Computed values

[DFT-LDA] columbite cobalt niobate: lattice constant a = 13.581 Å, lattice constant b = 5.501 Å, lattice constant c = 4.952 Å; vs lab value: a = 14.148, b = 5.712, c = 5.045 Å (diffraction, on the paper's own axes)
[revTPSS] defect pyrochlore silver antimonate: lattice constant a = 10.327 Å; vs lab value: a = 10.27 Å (powder X-ray diffraction)